Calculated properties

PET-OMAD-S (machine-learned potential) predicts that a two-dimensional crystal of Mo1 Se4 Ti1 has a heat of formation of -0.8 eV atom⁻¹. revPBE gives a two-dimensional crystal of tungsten disulfide (biaxially strained in plane by +3%) an ionization potential (IP) of 5.3 eV. DFT-PBE predicts that Fe1 Ge1 Ir3 Ni3 [P4mm, no. 99] (remark: not the ground state) has a calculated energy gap of 0.0 eV. DFT-r2SCAN predicts that ordered Sc<sub>0.5</sub>In<sub>0.5</sub>N [P4/mmm, no. 123] has a static relative permittivity of 51. rigid-ion Morse (force field) gives Ba2 O6 Sn1 Ti1 [Amm2, no. 38] (+2.4% strain along [001], no Poisson relaxation) (remark: doubtful) an energy relative to the unstrained structure of 6.575 meV/atom and a longitudinal stress in uniaxial tension (+) or compression (−) of 6.376 GPa. DFT-PBEsol predicts that NiW [Pmm2] (-0.5% biaxial strain in the (001) plane) has a maximum distance from Ni to its first-shell neighbors of 3.009 Å and an out-of-plane strain normal to (001) of 0.527 %. DFT-PBE gives CeVO4 [I41/amd] (-1.6% biaxial strain in the (100) plane) an atomic volume of 14 Å^3/atom. Experimentally, unstrained CeVO4 (I41/amd) has a volume of 14.62 Å³/atom (diffraction). DFT-PBEsol gives Zr2NbN3 [I4/mmm] (+1.5% uniaxial strain along [001]) a density of states N(E) averaged over approximately E<sub>F</sub> ± 0.2 eV of 0.403 states/eV per atom. Stillinger-Weber (force field) predicts that ordered Hg<sub>0.5</sub>Zn<sub>0.5</sub>Se [P3m1, no. 156] (ε<sub>biax</sub> = +2% in the (0001) plane) has an energy relative to the unstrained structure of 6.984 meV/atom and an average in-plane normal stress (+ tensile, − compressive) of 2.169 GPa. DFT-PBE gives LaFeAl2O6 [P4/mmm] a length of lattice vector a of 3.742 Å, a cell length c of 7.438 Å, a mass density of 5.497 g/cc and an average nearest-neighbor distance of 2.002 Å. rev-vdW-DF2 gives Ca1 Cl4 Sn1 [P4/nmm, no. 129] (at 2 gigapascals) a conduction-band effective mass of 0.56 m_e. DFT-r2SCAN predicts that ordered Sn<sub>0.25</sub>Si<sub>0.25</sub>Ge<sub>0.5</sub> [Cm, no. 8] (uniaxial [100] strain of +2%) has a calculated direct band gap of 0.336 eV.